DFT results

- Fe3Co2 (I4/mmm), +2.25% biaxial strain in the (001) plane, other dimensions held: PBEsol largest single-site spin moment (m_max) 2.755 Bohr magnetons, average in-plane stress (tensile positive) 9.666 GPa
- CuAlCr4S8 (F-43m), +1.5% biaxial strain in the (001) plane: r2SCAN largest single-site spin moment (m_max) 2.771 Bohr magnetons [lab value: unstrained CuAlCr4S8 (F-43m): ordered moment 2.2 μB (for Cr, 2 K, powder neutron diffraction)]
- MgMn2O4 (Fddd): PBE largest single-site spin moment (m_max) 3.536 Bohr magnetons
- ThMnSe3 (Cmcm, #63): HSE06 (remark: not the ground state) largest single-site spin moment (m_max) 4.354 Bohr magnetons